Calculated properties

Sn2TiSiO8 (space group Pm) was studied in rigid-ion Morse (force field), where its highest zone-center phonon frequency of the computed cell equals 905.1 cm^-1. Within LDA, substitutional bismuth on the selenium site (Bi_Se) in trigonal WVS3Se (space group P3m1, trigonal) (1 out of 4) (remark: doubtful: it includes the strain energy of another functional's geometry) is found to have a ΔE_sub of 2.12 eV. trigonal Sn2GePb (space group P3m1, trigonal) was studied in r²SCAN, where its a equals 4.549 Å, its c-axis lattice parameter equals 7.500 Å, its D_calc equals 6.390 g/cm³, its average nearest-neighbor distance equals 2.733 Å and its Pb–neighbour distance averaged over the 4 closest atoms equals 2.812 Å. Within GGA-PBE, Ga2AlN2P (space group Cm) is found to have an a of 12.80 Å, a cell length b of 3.400 Å, a c-axis lattice parameter of 8.143 Å, a D_calc of 4.399 g/cm³, an average nearest-neighbor distance of 2.021 Å and a β angle of the conventional unit cell of 106.1 deg. Within LDA, trigonal GaAlNP (space group P3m1, trigonal) (remark: doubtful: it includes the strain energy of another functional's geometry) is found to have a formation energy from the elements of -0.64 eV per atom. Within LDA, the (110) surface of Au (space group Im-3m) (11.5 Å film) is found to have a theoretical electronic band gap of 0.00 eV. As measured, bulk Au (Fm-3m) has a band gap of 0 eV (a metal, no gap). Within r²SCAN+SOC, a neutral indium vacancy (V_In) in hexagonal ordered Mg1.5Zn0.5In (space group P-62m, hexagonal) (36-atom cell, μi = μi(pure element)) (remark: doubtful: it includes the strain energy of another functional's geometry) is found to have a ΔEf of 0.60 eV. Within GGA-PBEsol, trigonal Al2Ni (space group P-3m1, trigonal) is found to have a N(E) within ~0.4 eV of EF of 0.439 states/eV per atom. Within GGA-PBEsol, Ni2AsBi (space group P-6m2) (remark: without LO-TO splitting) is found to have a highest phonon wavenumber at q = 0 (without LO–TO splitting) of 264 cm^-1. Within WC, face-centered cubic Ag (remark: doubtful) is found to have a N(E) within ~0.4 eV of EF of 0.283 states/eV per atom. Substitutional chlorine on the tellurium site (Cl_Te) in rhombohedral ZnTe (space group R3m, rhombohedral) (12.5% Cl-doped, under +2% (111) epitaxial strain) was studied in GGA-PBE, where its a equals 4.458 Å, its c-axis lattice parameter equals 10.49 Å, its mean distance between the dopant and its 4 nearest neighbours equals 2.716 Å and its volume change per atom equals -0.441 %. Within PW91, a sheet of 1T-FeCl2 (2-layer stack) is found to have a N(E) within ~0.2 eV of EF of 0.761 states/eV per atom, an electron spin polarization in an energy window around EF of -100 % and a maximum site-projected spin moment of 3.530 Bohr magnetons. tetragonal PtPdSi (space group I-4m2, tetragonal) (with +3% equibiaxial strain applied parallel to (001)) was studied in GGA-PBE, where its N(E) within ~0.4 eV of EF equals 0.359 states/eV per atom. monoclinic ordered Hf0.5Ti0.5N(010) (space group C2/m, monoclinic) (13.9 Å thin film) was studied in r²SCAN, where its work function Φ equals 2.94 eV. hexagonal La5Sn3I (space group P6_3/mcm, hexagonal) was studied in r²SCAN+rVV10, where its N(E) within ~0.4 eV of EF equals 0.783 states/eV per atom. Within PBE+D3(BJ), MoVS4 (space group P-6m2) is found to have a N(E) within ~0.4 eV of EF of 0.292 states/eV per atom, an electron spin polarization in an energy window around EF of -19.16 % and a maximum site-projected spin moment of 0.694 Bohr magnetons.